Computed values

CoPt2RuSi4 (Pm), at a pressure of 4.5 GPa by MACE-MPA-0 (machine-learned potential) => volume 13.8 Å³ per atom
LuO8Ta2Y (P2) by SevenNet-l3i5 (machine-learned potential) => formation energy -3.27 eV per atom
CoCuPd (P-3m1), +0.75% (0001) biaxial strain by GGA-PBE => average DOS within approximately ±0.2 eV of the Fermi level 0.950 states/eV per atom, spin polarization around the Fermi energy -63.92 %, largest local spin magnetic moment μ_spin 1.757 Bohr magnetons
Hg2MgN2 (I4/mcm) by GGA-PBE => average DOS within approximately ±0.2 eV of the Fermi level 0.755 states/eV per atom, energy relative to the P-3m1 phase 593.6 meV atom⁻¹
GeSi5 (P3m1), +2.25% (0001) biaxial strain by optB88-vdW (remark: without LO-TO splitting) => highest Γ-point phonon frequency 485 cm-1
MoWS4 (P-6m2), +2% biaxial strain in the (0001) plane, other dimensions held by r²SCAN => computed E_g^dir 1.417 eV [expt.: unstrained MoWS4 (alloy, P63/mmc): smallest direct gap = 1.85 eV (photoluminescence)]
rock-salt HfN (Fm-3m) by GGA-PBEsol => average DOS within approximately ±0.2 eV of the Fermi level 0.294 states/eV per atom, average band velocity magnitude at E_F 11.21 10⁵ m/s
Ga2BAs3 (Imm2), -3% biaxial strain in the (010) plane by MACE-MPA-0 (machine-learned potential) => volume 19.5 Å³ per atom
Cl4F2Li3Sc (I4/mmm) by PET-MAD-S 1.6 (machine-learned potential) => volume 25.1 Å³ per atom
GaAl2PAs2 (Cm), -1.5% biaxial strain in the (001) plane by AM05 => reciprocal of the direction-averaged inverse hole effective mass 0.234 mₑ
rock-salt LaS, +1% (001) biaxial strain by GGA-PBE => average DOS within approximately ±0.2 eV of the Fermi level 0.603 states/eV per atom, average band velocity magnitude at E_F 6.621 10⁵ m/s, E_strained − E_unstrained 3.140 meV atom⁻¹, average in-plane stress (tensile positive) 1.991 GPa
ZnMn2O4 (I41/amd), +1.2% uniaxial strain along [001] by GGA-PBEsol (remark: not the ground state; doubtful: the gap is so narrow that the bands may be crossed or inverted) => computed bandgap 0.12 eV [expt.: ZnMn2O4 (spinel, I41/amd): band gap = 1.7 eV (p-type)]
EuAg2Sn3Sb (Pnma) by PBE+U => largest local spin magnetic moment μ_spin 6.750 Bohr magnetons
AlGaInN3 (Cm) by GGA-PBEsol (remark: doubtful) => reciprocal of the direction-averaged inverse hole effective mass 0.388 mₑ
C15 Be2Cu by GGA-PBE => average DOS within approximately ±0.2 eV of the Fermi level 0.154 states/eV per atom
HgMgS2 (R3m), +1.5% (0001) biaxial strain by GLLB-SC => computed bandgap 1.73 eV